DFT results

With r²SCAN, we obtain for NaH₆PO₆ (space group P2₁2₁2₁, orthorhombic) (at 5 GPa) a volume of 8.2 Å^3/atom. Measurements on NaH6PO6 (P212121) at ambient pressure find a volume of 9.77 Å³/atom (diffraction).

Calculations on AlMo₂Ti₃ (space group P4/mmm, tetragonal) with MACE-MPA-0 (machine-learned potential) yield a volume of 16.1 Å^3/atom.